PBE run on CdO6Zn5 (space group P3m1), Zn-site Cu (CuZn) (site 1 of 5), 1 in every 15 substituted finished: total spin magnetic moment of the cell = 1.04 Bohr magnetons, largest atomic spin magnetic moment = 0.567 Bohr magnetons
PBE run on CdHgSTe (space group Pmm2), Cd-site Bi (BiCd), 1 in every 8 substituted finished: lattice parameter a = 4.535 Å, b = 4.470 Å, lattice constant c = 6.304 Å, average distance from the dopant site to its 4 nearest neighbors = 2.899 Å, relative change in volume per atom = 1.893 %
PBE+D3(BJ) run on Ga2In2Se3Te (space group P3m1), neutral antisite In on the Te sublattice (InTe), 32 atoms/cell finished: mean outward relaxation of the nearest neighbours around the defect = -0.254 Å, maximum host-atom displacement Δr_max = 0.318 Å
PBE run on InSb, (100) thin film, ~12 Å thick finished: density of electronic states g(E) within roughly 0.2 eV on either side of the Fermi level = 0.350 states/eV per atom
LDA run on AlCu, (11-20) thin film, approx. thickness 8 Å, Sn instead of the outermost Al (remark: doubtful) finished: density of electronic states g(E) within roughly 0.2 eV on either side of the Fermi level = 0.342 states/eV per atom
PBEsol run on C3PbSi3Sn, neutral antisite Si on the C sublattice (SiC) (site 2 of 3) in a sheet, 32 atoms/cell (remark: doubtful) finished: WF = 4.11 eV
HSE06@PBE run on CdSe2Zn (space group P3m1), (11-20) facet, 6.2 Å thick layer finished: calculated electronic band gap = 2.84 eV; vs experiment: bulk CdSe2Zn (alloy, F-43m): band gap 2.1 eV (experimental value quoted from Adachi's 2009 compilation)
PBEsol run on FeNi, (110) thin film, approx. thickness 10 Å, Mn instead of the outermost Fe finished: net magnetic moment μ = 1.82 μ_B/atom